[Boltzmann equation in PET-MAD, on a structure that the potential relaxed and DFT didn't] PbCu2O2 (C2/c), temperature: 300: Tr(κ_L)/3 at 300 K (BTE, ML interatomic potential) = 2.99 W/(m K), phonon thermal conductivity in the direction of highest conductivity at 300 K from Boltzmann transport calculations with an ML potential = 3.70 W/(m K), lattice thermal conductivity along the least conductive direction at 300 K (BTE, machine-learned potential) = 2.55 W/(m K), ratio of maximum to minimum directional lattice thermal conductivity at 300 K from the Boltzmann transport equation with a machine learning interatomic potential = 1.45, directionally averaged lattice thermal conductivity κ_L of the isotopically pure crystal at 300 K from the phonon BTE with an ML potential = 3.00 W/(m K), average phonon linewidth as a percentage of frequency at 300 K from a BTE calculation with a machine learning potential (MLP) = 2.23 %
[Boltzmann equation in PET-MAD, on a structure that the potential relaxed and DFT didn't] MgTiSb2O8 (Cmm2), temperature: 300, grain: 20: Tr(κ_L)/3 at 300 K (BTE, ML interatomic potential) = 19.26 W/(m K), phonon thermal conductivity in the direction of highest conductivity at 300 K from Boltzmann transport calculations with an ML potential = 22.65 W/(m K), lattice thermal conductivity along the least conductive direction at 300 K (BTE, machine-learned potential) = 14.37 W/(m K), ratio of maximum to minimum directional lattice thermal conductivity at 300 K from the Boltzmann transport equation with a machine learning interatomic potential = 1.58, directionally averaged lattice thermal conductivity κ_L of the isotopically pure crystal at 300 K from the phonon BTE with an ML potential = 19.47 W/(m K), average phonon linewidth as a percentage of frequency at 300 K from a BTE calculation with a machine learning potential (MLP) = 1.09 %
[Boltzmann equation in PET-MAD, on a structure that the potential relaxed and DFT didn't] Cs4NbInP4 (P2_12_12), temperature: 300: Tr(κ_L)/3 at 300 K (BTE, ML interatomic potential) = 0.56 W/(m K), phonon thermal conductivity in the direction of highest conductivity at 300 K from Boltzmann transport calculations with an ML potential = 1.05 W/(m K), lattice thermal conductivity along the least conductive direction at 300 K (BTE, machine-learned potential) = 0.27 W/(m K), ratio of maximum to minimum directional lattice thermal conductivity at 300 K from the Boltzmann transport equation with a machine learning interatomic potential = 3.93, directionally averaged lattice thermal conductivity κ_L of the isotopically pure crystal at 300 K from the phonon BTE with an ML potential = 0.56 W/(m K), average phonon linewidth as a percentage of frequency at 300 K from a BTE calculation with a machine learning potential (MLP) = 3.73 %
[Boltzmann equation in PET-MAD, on a structure that the potential relaxed and DFT didn't] ZnIn3SnP5 (C222), temperature: 300: Tr(κ_L)/3 at 300 K (BTE, ML interatomic potential) = 28.59 W/(m K), phonon thermal conductivity in the direction of highest conductivity at 300 K from Boltzmann transport calculations with an ML potential = 31.07 W/(m K), lattice thermal conductivity along the least conductive direction at 300 K (BTE, machine-learned potential) = 25.56 W/(m K), ratio of maximum to minimum directional lattice thermal conductivity at 300 K from the Boltzmann transport equation with a machine learning interatomic potential = 1.22, directionally averaged lattice thermal conductivity κ_L of the isotopically pure crystal at 300 K from the phonon BTE with an ML potential = 30.34 W/(m K), average phonon linewidth as a percentage of frequency at 300 K from a BTE calculation with a machine learning potential (MLP) = 0.35 %
[Boltzmann equation in PET-MAD, on a structure that the potential relaxed and DFT didn't] MgZn2O3 (P6_3mc), temperature: 300: Tr(κ_L)/3 at 300 K (BTE, ML interatomic potential) = 38.15 W/(m K), phonon thermal conductivity in the direction of highest conductivity at 300 K from Boltzmann transport calculations with an ML potential = 42.30 W/(m K), lattice thermal conductivity along the least conductive direction at 300 K (BTE, machine-learned potential) = 29.85 W/(m K), ratio of maximum to minimum directional lattice thermal conductivity at 300 K from the Boltzmann transport equation with a machine learning interatomic potential = 1.42, directionally averaged lattice thermal conductivity κ_L of the isotopically pure crystal at 300 K from the phonon BTE with an ML potential = 41.83 W/(m K), average phonon linewidth as a percentage of frequency at 300 K from a BTE calculation with a machine learning potential (MLP) = 0.79 %
[Boltzmann equation in PET-MAD, on a structure that the potential relaxed and DFT didn't] CsCuO (Cmcm), temperature: 300: Tr(κ_L)/3 at 300 K (BTE, ML interatomic potential) = 1.04 W/(m K), phonon thermal conductivity in the direction of highest conductivity at 300 K from Boltzmann transport calculations with an ML potential = 1.90 W/(m K), lattice thermal conductivity along the least conductive direction at 300 K (BTE, machine-learned potential) = 0.51 W/(m K), ratio of maximum to minimum directional lattice thermal conductivity at 300 K from the Boltzmann transport equation with a machine learning interatomic potential = 3.71, directionally averaged lattice thermal conductivity κ_L of the isotopically pure crystal at 300 K from the phonon BTE with an ML potential = 1.05 W/(m K), average phonon linewidth as a percentage of frequency at 300 K from a BTE calculation with a machine learning potential (MLP) = 7.84 %
[Boltzmann equation in PET-MAD, on a structure that the potential relaxed and DFT didn't] Be2AlPN4 (I-42m), temperature: 300: Tr(κ_L)/3 at 300 K (BTE, ML interatomic potential) = 122.13 W/(m K), phonon thermal conductivity in the direction of highest conductivity at 300 K from Boltzmann transport calculations with an ML potential = 134.50 W/(m K), lattice thermal conductivity along the least conductive direction at 300 K (BTE, machine-learned potential) = 97.39 W/(m K), ratio of maximum to minimum directional lattice thermal conductivity at 300 K from the Boltzmann transport equation with a machine learning interatomic potential = 1.38, directionally averaged lattice thermal conductivity κ_L of the isotopically pure crystal at 300 K from the phonon BTE with an ML potential = 122.31 W/(m K), average phonon linewidth as a percentage of frequency at 300 K from a BTE calculation with a machine learning potential (MLP) = 0.20 %
[Boltzmann equation in PET-MAD, on a structure that the potential relaxed and DFT didn't] BeAlON (R3m), temperature: 300, grain: 20: Tr(κ_L)/3 at 300 K (BTE, ML interatomic potential) = 12.30 W/(m K), phonon thermal conductivity in the direction of highest conductivity at 300 K from Boltzmann transport calculations with an ML potential = 16.72 W/(m K), lattice thermal conductivity along the least conductive direction at 300 K (BTE, machine-learned potential) = 10.09 W/(m K), ratio of maximum to minimum directional lattice thermal conductivity at 300 K from the Boltzmann transport equation with a machine learning interatomic potential = 1.66, directionally averaged lattice thermal conductivity κ_L of the isotopically pure crystal at 300 K from the phonon BTE with an ML potential = 12.31 W/(m K), average phonon linewidth as a percentage of frequency at 300 K from a BTE calculation with a machine learning potential (MLP) = 5.64 %
[Boltzmann equation in PET-MAD, on a structure that the potential relaxed and DFT didn't] PtSiS (Pmn2_1), temperature: 300: Tr(κ_L)/3 at 300 K (BTE, ML interatomic potential) = 30.71 W/(m K), phonon thermal conductivity in the direction of highest conductivity at 300 K from Boltzmann transport calculations with an ML potential = 36.74 W/(m K), lattice thermal conductivity along the least conductive direction at 300 K (BTE, machine-learned potential) = 20.57 W/(m K), ratio of maximum to minimum directional lattice thermal conductivity at 300 K from the Boltzmann transport equation with a machine learning interatomic potential = 1.79, directionally averaged lattice thermal conductivity κ_L of the isotopically pure crystal at 300 K from the phonon BTE with an ML potential = 31.31 W/(m K), average phonon linewidth as a percentage of frequency at 300 K from a BTE calculation with a machine learning potential (MLP) = 0.38 %
[Boltzmann equation in PET-MAD, on a structure that the potential relaxed and DFT didn't] CdZnP4 (P2_12_12_1), temperature: 300: Tr(κ_L)/3 at 300 K (BTE, ML interatomic potential) = 7.26 W/(m K), phonon thermal conductivity in the direction of highest conductivity at 300 K from Boltzmann transport calculations with an ML potential = 7.58 W/(m K), lattice thermal conductivity along the least conductive direction at 300 K (BTE, machine-learned potential) = 6.85 W/(m K), ratio of maximum to minimum directional lattice thermal conductivity at 300 K from the Boltzmann transport equation with a machine learning interatomic potential = 1.11, directionally averaged lattice thermal conductivity κ_L of the isotopically pure crystal at 300 K from the phonon BTE with an ML potential = 7.46 W/(m K), average phonon linewidth as a percentage of frequency at 300 K from a BTE calculation with a machine learning potential (MLP) = 1.13 %
[Boltzmann equation in PET-MAD, on a structure that the potential relaxed and DFT didn't] Mg3As2 (Ia-3), temperature: 300: Tr(κ_L)/3 at 300 K (BTE, ML interatomic potential) = 4.84 W/(m K), phonon thermal conductivity in the direction of highest conductivity at 300 K from Boltzmann transport calculations with an ML potential = 4.84 W/(m K), lattice thermal conductivity along the least conductive direction at 300 K (BTE, machine-learned potential) = 4.84 W/(m K), ratio of maximum to minimum directional lattice thermal conductivity at 300 K from the Boltzmann transport equation with a machine learning interatomic potential = 1.00, directionally averaged lattice thermal conductivity κ_L of the isotopically pure crystal at 300 K from the phonon BTE with an ML potential = 4.86 W/(m K), average phonon linewidth as a percentage of frequency at 300 K from a BTE calculation with a machine learning potential (MLP) = 1.18 %
[Boltzmann equation in PET-OMat, on a structure that the potential relaxed and DFT didn't] HoNb3O6 (Cm), temperature: 300: Tr(κ_L)/3 at 300 K (BTE, ML interatomic potential) = 22.69 W/(m K), phonon thermal conductivity in the direction of highest conductivity at 300 K from Boltzmann transport calculations with an ML potential = 29.66 W/(m K), lattice thermal conductivity along the least conductive direction at 300 K (BTE, machine-learned potential) = 9.99 W/(m K), ratio of maximum to minimum directional lattice thermal conductivity at 300 K from the Boltzmann transport equation with a machine learning interatomic potential = 2.97, directionally averaged lattice thermal conductivity κ_L of the isotopically pure crystal at 300 K from the phonon BTE with an ML potential = 22.72 W/(m K), average phonon linewidth as a percentage of frequency at 300 K from a BTE calculation with a machine learning potential (MLP) = 0.53 %
[Boltzmann equation in PET-MAD, on a structure that the potential relaxed and DFT didn't] MgAl2TiO6 (R3), temperature: 300: Tr(κ_L)/3 at 300 K (BTE, ML interatomic potential) = 12.66 W/(m K), phonon thermal conductivity in the direction of highest conductivity at 300 K from Boltzmann transport calculations with an ML potential = 13.30 W/(m K), lattice thermal conductivity along the least conductive direction at 300 K (BTE, machine-learned potential) = 11.37 W/(m K), ratio of maximum to minimum directional lattice thermal conductivity at 300 K from the Boltzmann transport equation with a machine learning interatomic potential = 1.17, directionally averaged lattice thermal conductivity κ_L of the isotopically pure crystal at 300 K from the phonon BTE with an ML potential = 12.75 W/(m K), average phonon linewidth as a percentage of frequency at 300 K from a BTE calculation with a machine learning potential (MLP) = 1.37 %
[Boltzmann equation in PET-MAD, on a structure that the potential relaxed and DFT didn't] OsBeSi (Fdd2), temperature: 300: Tr(κ_L)/3 at 300 K (BTE, ML interatomic potential) = 19.76 W/(m K), phonon thermal conductivity in the direction of highest conductivity at 300 K from Boltzmann transport calculations with an ML potential = 22.22 W/(m K), lattice thermal conductivity along the least conductive direction at 300 K (BTE, machine-learned potential) = 16.37 W/(m K), ratio of maximum to minimum directional lattice thermal conductivity at 300 K from the Boltzmann transport equation with a machine learning interatomic potential = 1.36, directionally averaged lattice thermal conductivity κ_L of the isotopically pure crystal at 300 K from the phonon BTE with an ML potential = 20.10 W/(m K), average phonon linewidth as a percentage of frequency at 300 K from a BTE calculation with a machine learning potential (MLP) = 0.90 %
[Boltzmann equation in PET-OMat, on a structure that the potential relaxed and DFT didn't] Pb2Mn3O8 (C2/m), temperature: 300: Tr(κ_L)/3 at 300 K (BTE, ML interatomic potential) = 4.97 W/(m K), phonon thermal conductivity in the direction of highest conductivity at 300 K from Boltzmann transport calculations with an ML potential = 7.78 W/(m K), lattice thermal conductivity along the least conductive direction at 300 K (BTE, machine-learned potential) = 1.62 W/(m K), ratio of maximum to minimum directional lattice thermal conductivity at 300 K from the Boltzmann transport equation with a machine learning interatomic potential = 4.79, directionally averaged lattice thermal conductivity κ_L of the isotopically pure crystal at 300 K from the phonon BTE with an ML potential = 4.98 W/(m K), average phonon linewidth as a percentage of frequency at 300 K from a BTE calculation with a machine learning potential (MLP) = 1.40 %
[Boltzmann equation in PET-MAD, on a structure that the potential relaxed and DFT didn't] Cs2AgNbTe4 (P-1), temperature: 300: Tr(κ_L)/3 at 300 K (BTE, ML interatomic potential) = 0.24 W/(m K), phonon thermal conductivity in the direction of highest conductivity at 300 K from Boltzmann transport calculations with an ML potential = 0.26 W/(m K), lattice thermal conductivity along the least conductive direction at 300 K (BTE, machine-learned potential) = 0.22 W/(m K), ratio of maximum to minimum directional lattice thermal conductivity at 300 K from the Boltzmann transport equation with a machine learning interatomic potential = 1.19, directionally averaged lattice thermal conductivity κ_L of the isotopically pure crystal at 300 K from the phonon BTE with an ML potential = 0.24 W/(m K), average phonon linewidth as a percentage of frequency at 300 K from a BTE calculation with a machine learning potential (MLP) = 5.42 %
[Boltzmann equation in PET-MAD, on a structure that the potential relaxed and DFT didn't] ZnAlAsSe (Pmm2), temperature: 300: Tr(κ_L)/3 at 300 K (BTE, ML interatomic potential) = 17.71 W/(m K), phonon thermal conductivity in the direction of highest conductivity at 300 K from Boltzmann transport calculations with an ML potential = 21.11 W/(m K), lattice thermal conductivity along the least conductive direction at 300 K (BTE, machine-learned potential) = 14.19 W/(m K), ratio of maximum to minimum directional lattice thermal conductivity at 300 K from the Boltzmann transport equation with a machine learning interatomic potential = 1.49, directionally averaged lattice thermal conductivity κ_L of the isotopically pure crystal at 300 K from the phonon BTE with an ML potential = 18.20 W/(m K), average phonon linewidth as a percentage of frequency at 300 K from a BTE calculation with a machine learning potential (MLP) = 1.01 %
[Boltzmann equation in PET-MAD, on a structure that the potential relaxed and DFT didn't] Al2GeS (I-42d), temperature: 300: Tr(κ_L)/3 at 300 K (BTE, ML interatomic potential) = 16.93 W/(m K), phonon thermal conductivity in the direction of highest conductivity at 300 K from Boltzmann transport calculations with an ML potential = 17.20 W/(m K), lattice thermal conductivity along the least conductive direction at 300 K (BTE, machine-learned potential) = 16.40 W/(m K), ratio of maximum to minimum directional lattice thermal conductivity at 300 K from the Boltzmann transport equation with a machine learning interatomic potential = 1.05, directionally averaged lattice thermal conductivity κ_L of the isotopically pure crystal at 300 K from the phonon BTE with an ML potential = 17.61 W/(m K), average phonon linewidth as a percentage of frequency at 300 K from a BTE calculation with a machine learning potential (MLP) = 0.70 %
[Boltzmann equation in PET-MAD, on a structure that the potential relaxed and DFT didn't] CsRb2TlRe4Se10 (R3), temperature: 300: Tr(κ_L)/3 at 300 K (BTE, ML interatomic potential) = 0.20 W/(m K), phonon thermal conductivity in the direction of highest conductivity at 300 K from Boltzmann transport calculations with an ML potential = 0.20 W/(m K), lattice thermal conductivity along the least conductive direction at 300 K (BTE, machine-learned potential) = 0.20 W/(m K), ratio of maximum to minimum directional lattice thermal conductivity at 300 K from the Boltzmann transport equation with a machine learning interatomic potential = 1.01, directionally averaged lattice thermal conductivity κ_L of the isotopically pure crystal at 300 K from the phonon BTE with an ML potential = 0.20 W/(m K), average phonon linewidth as a percentage of frequency at 300 K from a BTE calculation with a machine learning potential (MLP) = 5.40 %
[Boltzmann equation in PET-MAD, on a structure that the potential relaxed and DFT didn't] MgAl2O4 (Imma), temperature: 300, grain: 20: Tr(κ_L)/3 at 300 K (BTE, ML interatomic potential) = 45.18 W/(m K), phonon thermal conductivity in the direction of highest conductivity at 300 K from Boltzmann transport calculations with an ML potential = 46.84 W/(m K), lattice thermal conductivity along the least conductive direction at 300 K (BTE, machine-learned potential) = 44.35 W/(m K), ratio of maximum to minimum directional lattice thermal conductivity at 300 K from the Boltzmann transport equation with a machine learning interatomic potential = 1.06, directionally averaged lattice thermal conductivity κ_L of the isotopically pure crystal at 300 K from the phonon BTE with an ML potential = 46.08 W/(m K), average phonon linewidth as a percentage of frequency at 300 K from a BTE calculation with a machine learning potential (MLP) = 0.56 % [experimental value: MgAl2O4 (spinel, Fd-3m): thermal conductivity = 15.1 W/(m K) (ceramic)]
[Boltzmann equation in PET-MAD, on a structure that the potential relaxed and DFT didn't] HfTe2O6 (P21/c), temperature: 300: Tr(κ_L)/3 at 300 K (BTE, ML interatomic potential) = 1.45 W/(m K), phonon thermal conductivity in the direction of highest conductivity at 300 K from Boltzmann transport calculations with an ML potential = 1.65 W/(m K), lattice thermal conductivity along the least conductive direction at 300 K (BTE, machine-learned potential) = 1.31 W/(m K), ratio of maximum to minimum directional lattice thermal conductivity at 300 K from the Boltzmann transport equation with a machine learning interatomic potential = 1.27, directionally averaged lattice thermal conductivity κ_L of the isotopically pure crystal at 300 K from the phonon BTE with an ML potential = 1.45 W/(m K), average phonon linewidth as a percentage of frequency at 300 K from a BTE calculation with a machine learning potential (MLP) = 3.80 %
[Boltzmann equation in PET-MAD, on a structure that the potential relaxed and DFT didn't] YScB4 (P6/mmm), temperature: 300: Tr(κ_L)/3 at 300 K (BTE, ML interatomic potential) = 47.93 W/(m K), phonon thermal conductivity in the direction of highest conductivity at 300 K from Boltzmann transport calculations with an ML potential = 51.14 W/(m K), lattice thermal conductivity along the least conductive direction at 300 K (BTE, machine-learned potential) = 41.50 W/(m K), ratio of maximum to minimum directional lattice thermal conductivity at 300 K from the Boltzmann transport equation with a machine learning interatomic potential = 1.23, directionally averaged lattice thermal conductivity κ_L of the isotopically pure crystal at 300 K from the phonon BTE with an ML potential = 53.80 W/(m K), average phonon linewidth as a percentage of frequency at 300 K from a BTE calculation with a machine learning potential (MLP) = 0.40 %
[Boltzmann equation in PET-MAD, on a structure that the potential relaxed and DFT didn't] ScAl3N4 (R3m), temperature: 300, grain: 20: Tr(κ_L)/3 at 300 K (BTE, ML interatomic potential) = 68.62 W/(m K), phonon thermal conductivity in the direction of highest conductivity at 300 K from Boltzmann transport calculations with an ML potential = 83.55 W/(m K), lattice thermal conductivity along the least conductive direction at 300 K (BTE, machine-learned potential) = 38.77 W/(m K), ratio of maximum to minimum directional lattice thermal conductivity at 300 K from the Boltzmann transport equation with a machine learning interatomic potential = 2.16, directionally averaged lattice thermal conductivity κ_L of the isotopically pure crystal at 300 K from the phonon BTE with an ML potential = 68.68 W/(m K), average phonon linewidth as a percentage of frequency at 300 K from a BTE calculation with a machine learning potential (MLP) = 0.30 %
[Boltzmann equation in PET-OMat, on a structure that the potential relaxed and DFT didn't] Ni3B2O6 (Pnnm), temperature: 300, grain: 20: Tr(κ_L)/3 at 300 K (BTE, ML interatomic potential) = 9.39 W/(m K), phonon thermal conductivity in the direction of highest conductivity at 300 K from Boltzmann transport calculations with an ML potential = 10.08 W/(m K), lattice thermal conductivity along the least conductive direction at 300 K (BTE, machine-learned potential) = 9.01 W/(m K), ratio of maximum to minimum directional lattice thermal conductivity at 300 K from the Boltzmann transport equation with a machine learning interatomic potential = 1.12, directionally averaged lattice thermal conductivity κ_L of the isotopically pure crystal at 300 K from the phonon BTE with an ML potential = 9.62 W/(m K), average phonon linewidth as a percentage of frequency at 300 K from a BTE calculation with a machine learning potential (MLP) = 1.48 %
[Boltzmann equation in PET-MAD, on a structure that the potential relaxed and DFT didn't] LiAlSn3O8 (P6_3mc), temperature: 300: Tr(κ_L)/3 at 300 K (BTE, ML interatomic potential) = 8.56 W/(m K), phonon thermal conductivity in the direction of highest conductivity at 300 K from Boltzmann transport calculations with an ML potential = 9.52 W/(m K), lattice thermal conductivity along the least conductive direction at 300 K (BTE, machine-learned potential) = 6.66 W/(m K), ratio of maximum to minimum directional lattice thermal conductivity at 300 K from the Boltzmann transport equation with a machine learning interatomic potential = 1.43, directionally averaged lattice thermal conductivity κ_L of the isotopically pure crystal at 300 K from the phonon BTE with an ML potential = 8.85 W/(m K), average phonon linewidth as a percentage of frequency at 300 K from a BTE calculation with a machine learning potential (MLP) = 1.49 %
[Boltzmann equation in PET-MAD, on a structure that the potential relaxed and DFT didn't] MgO (Fm-3m), temperature: 300, grain: 20: Tr(κ_L)/3 at 300 K (BTE, ML interatomic potential) = 53.26 W/(m K), phonon thermal conductivity in the direction of highest conductivity at 300 K from Boltzmann transport calculations with an ML potential = 53.26 W/(m K), lattice thermal conductivity along the least conductive direction at 300 K (BTE, machine-learned potential) = 53.26 W/(m K), ratio of maximum to minimum directional lattice thermal conductivity at 300 K from the Boltzmann transport equation with a machine learning interatomic potential = 1.00, directionally averaged lattice thermal conductivity κ_L of the isotopically pure crystal at 300 K from the phonon BTE with an ML potential = 61.82 W/(m K), average phonon linewidth as a percentage of frequency at 300 K from a BTE calculation with a machine learning potential (MLP) = 0.70 % [experimental value: thermal conductivity = 60 W/(m K) (295 K)]
[Boltzmann equation in PET-MAD, on a structure that the potential relaxed and DFT didn't] ScTiO2(BO3) (Cc), temperature: 300, grain: 20: Tr(κ_L)/3 at 300 K (BTE, ML interatomic potential) = 5.12 W/(m K), phonon thermal conductivity in the direction of highest conductivity at 300 K from Boltzmann transport calculations with an ML potential = 6.37 W/(m K), lattice thermal conductivity along the least conductive direction at 300 K (BTE, machine-learned potential) = 4.35 W/(m K), ratio of maximum to minimum directional lattice thermal conductivity at 300 K from the Boltzmann transport equation with a machine learning interatomic potential = 1.46, directionally averaged lattice thermal conductivity κ_L of the isotopically pure crystal at 300 K from the phonon BTE with an ML potential = 5.15 W/(m K), average phonon linewidth as a percentage of frequency at 300 K from a BTE calculation with a machine learning potential (MLP) = 2.10 %
[Boltzmann equation in PET-MAD, on a structure that the potential relaxed and DFT didn't] K4LiAlO4 (Pbca), temperature: 300: Tr(κ_L)/3 at 300 K (BTE, ML interatomic potential) = 0.85 W/(m K), phonon thermal conductivity in the direction of highest conductivity at 300 K from Boltzmann transport calculations with an ML potential = 0.99 W/(m K), lattice thermal conductivity along the least conductive direction at 300 K (BTE, machine-learned potential) = 0.75 W/(m K), ratio of maximum to minimum directional lattice thermal conductivity at 300 K from the Boltzmann transport equation with a machine learning interatomic potential = 1.32, directionally averaged lattice thermal conductivity κ_L of the isotopically pure crystal at 300 K from the phonon BTE with an ML potential = 0.85 W/(m K), average phonon linewidth as a percentage of frequency at 300 K from a BTE calculation with a machine learning potential (MLP) = 7.20 %
[Boltzmann equation in PET-OMat, on a structure that the potential relaxed and DFT didn't] GdYThO2NH3 (Imm2), temperature: 300: Tr(κ_L)/3 at 300 K (BTE, ML interatomic potential) = 13.70 W/(m K), phonon thermal conductivity in the direction of highest conductivity at 300 K from Boltzmann transport calculations with an ML potential = 16.82 W/(m K), lattice thermal conductivity along the least conductive direction at 300 K (BTE, machine-learned potential) = 9.96 W/(m K), ratio of maximum to minimum directional lattice thermal conductivity at 300 K from the Boltzmann transport equation with a machine learning interatomic potential = 1.69, directionally averaged lattice thermal conductivity κ_L of the isotopically pure crystal at 300 K from the phonon BTE with an ML potential = 13.80 W/(m K), average phonon linewidth as a percentage of frequency at 300 K from a BTE calculation with a machine learning potential (MLP) = 1.62 %
[Boltzmann equation in PET-MAD, on a structure that the potential relaxed and DFT didn't] Mg3ZnS4 (P-43m), temperature: 300: Tr(κ_L)/3 at 300 K (BTE, ML interatomic potential) = 20.97 W/(m K), phonon thermal conductivity in the direction of highest conductivity at 300 K from Boltzmann transport calculations with an ML potential = 20.97 W/(m K), lattice thermal conductivity along the least conductive direction at 300 K (BTE, machine-learned potential) = 20.97 W/(m K), ratio of maximum to minimum directional lattice thermal conductivity at 300 K from the Boltzmann transport equation with a machine learning interatomic potential = 1.00, directionally averaged lattice thermal conductivity κ_L of the isotopically pure crystal at 300 K from the phonon BTE with an ML potential = 22.37 W/(m K), average phonon linewidth as a percentage of frequency at 300 K from a BTE calculation with a machine learning potential (MLP) = 0.65 %
[Boltzmann equation in PET-MAD, on a structure that the potential relaxed and DFT didn't] Pd2PtS3 (Cccm), temperature: 300: Tr(κ_L)/3 at 300 K (BTE, ML interatomic potential) = 26.33 W/(m K), phonon thermal conductivity in the direction of highest conductivity at 300 K from Boltzmann transport calculations with an ML potential = 31.03 W/(m K), lattice thermal conductivity along the least conductive direction at 300 K (BTE, machine-learned potential) = 23.36 W/(m K), ratio of maximum to minimum directional lattice thermal conductivity at 300 K from the Boltzmann transport equation with a machine learning interatomic potential = 1.33, directionally averaged lattice thermal conductivity κ_L of the isotopically pure crystal at 300 K from the phonon BTE with an ML potential = 27.76 W/(m K), average phonon linewidth as a percentage of frequency at 300 K from a BTE calculation with a machine learning potential (MLP) = 0.39 %
[Boltzmann equation in PET-MAD, on a structure that the potential relaxed and DFT didn't] Ag2Be9S10 (P-4m2), temperature: 300: Tr(κ_L)/3 at 300 K (BTE, ML interatomic potential) = 7.43 W/(m K), phonon thermal conductivity in the direction of highest conductivity at 300 K from Boltzmann transport calculations with an ML potential = 10.31 W/(m K), lattice thermal conductivity along the least conductive direction at 300 K (BTE, machine-learned potential) = 1.66 W/(m K), ratio of maximum to minimum directional lattice thermal conductivity at 300 K from the Boltzmann transport equation with a machine learning interatomic potential = 6.21, directionally averaged lattice thermal conductivity κ_L of the isotopically pure crystal at 300 K from the phonon BTE with an ML potential = 7.62 W/(m K), average phonon linewidth as a percentage of frequency at 300 K from a BTE calculation with a machine learning potential (MLP) = 2.25 %